| formula | space group | system | method | result | observed |
|---|---|---|---|---|---|
| Mn3Cr8Si5 | Pm-3m | - | MACE-MPA-0 (machine-learned potential) | bulk modulus B_0 141 GPa | - |
| Fe5CoNi4 | P4/mmm | Zn substituting for Fe (site 2 of 3), 20% Zn | DFT (PBEsol) | N(E) within ~0.4 eV of E_F 0.914 states/eV per atom; spin polarization ratio near the Fermi energy -24.23 %; total spin magnetic moment of the cell 13.28 μ_B; maximum local spin moment 2.613 μ_B | - |
| α-PbO2-type MgF2 | - | (0 1 0) surface plane, d_slab = 8.3 Å | WC | calculated smallest direct gap 6.636 eV | bulk MgF2 (P42/mnm): band gap 12.4 eV (reflectance) |
| La4Pd2Ag5 | P-1 | neutral v(Ag) (site 3 of 3), 33-atom simulation cell | r2SCAN meta-GGA | mean radial displacement of the defect's first coordination shell (positive outward) -0.307 Å; largest displacement magnitude among host-lattice atoms 2.786 Å | - |
| SrIr4Ga2Ge4 | I-42m | (001) surface, 13.4 Å film | DFT (PBEsol) | N(E) within ~0.2 eV of E_F 0.356 states/eV per atom | - |
| BiSb3Te6 | P21/m | (010) surface, 6.4 Å film | PET-MAD-S 1.6 (machine-learned potential) | surface energy σ 0.3 J/m² | - |
| GdRu3B2 | P6/mmm | neutral v(B), 36-atom simulation cell | r2SCAN meta-GGA | N(E) within ~0.4 eV of E_F 0.672 states/eV per atom; spin polarization ratio near the Fermi energy 15.39 %; total spin magnetic moment of the cell 38.89 μ_B; maximum local spin moment 6.871 μ_B | - |
| BaAg2VSeS3 | P1 | - | DFT (PBEsol) | density 5.197 g/cm3; average nearest-neighbor distance 2.407 Å; lattice parameter a 6.173 Å; b lattice parameter 6.283 Å; unit-cell edge length c 6.284 Å; average distance from S to its 3 nearest neighbors 2.486 Å | - |